crystal & symmetry & system & expt. & method & result \\
\hline
IrCu & P-3m1 & at the lattice parameters of RuIr & - & DFT-PBEsol & bulk resistivity × MFP, basal plane 6.634 10⁻¹⁶ Ω m²; bulk resistivity × MFP, c direction 8.849 10⁻¹⁶ Ω m² \\
zinc-blende aluminum phosphide & F-43m & biaxial ε_∥ = +1.5%, (001) plane & unstrained AlP (F-43m): thermal conductivity = 0.9 W/(cm K), or 90 W/(m K) (300 K); unstrained AlP (sphalerite, F-43m): thermal conductivity = 92 W/(m K) (300 K); unstrained AlP (zincblende, F-43m): thermal conductivity = 0.9 W/(cm K) & DFT-PBEsol & minimum optical phonon frequency ω_min at the Γ point (imaginary modes negative) 425.5 1/cm; lattice thermal conductivity at room temperature, averaged over x, y and z 85.73 W/m·K; phonon thermal conductivity κ_ph in the plane normal to c at room temperature 87.93 W/m·K; phonon thermal conductivity along the c-axis at room temperature 81.35 W/m·K; Tr(κ_L)/3 at room temperature with zero isotopic mass variance 85.73 W/m·K \\
GaScYN3 & P3m1 & - & - & LAK & average electron effective mass 0.41 m_e \\
B1 lithium chloride & - & - & band gap = 9.5 eV (rock-salt, approximate) & WC & calculated minimum vertical band gap 6.293 eV \\
rock-salt NaBr & Fm-3m & - & band gap = 7.5 eV (NaCl structure, approximate value) & revTPSS & calculated bandgap 4.5 eV \\
zinc-blende AlAs & F-43m & - & shear modulus = 42.4 GPa, Young's modulus = 116 GPa, C11 = 119.3 GPa (zinc blende, 300 K), C12 = 57.2 GPa (zinc blende, 300 K), C44 = 57.2 GPa (zinc blende, 300 K), Poisson's ratio = 0.26 (zincblende) & PET-OMAD-S (machine-learned potential) & G_Hill 36.54 GPa; VRH Young's modulus 92.86 GPa; elastic stiffness constant C11 99.77 GPa; elastic stiffness constant C12 51.28 GPa; elastic stiffness constant C44 48.12 GPa; Poisson's ratio ν_H in the Hill approximation 0.271 \\
Rb4BrCl3 & Pm-3m & - & - & DFT-PBEsol & calculated density 3.011 g/cm3; average nearest-neighbor distance ⟨d_NN⟩ 3.314 Å; unit-cell parameter a 6.629 Å; mean interatomic distance between chlorine and its 6 nearest neighbouring atoms 3.314 Å; mean interatomic distance between bromine and its 6 nearest neighbouring atoms 3.314 Å \\
wurtzite indium arsenide & - & - & InAs (F-43m): volume = 27.79 Å³/atom (diffraction) & GFN1-xTB (tight binding) & V/N 28 A^3/atom \\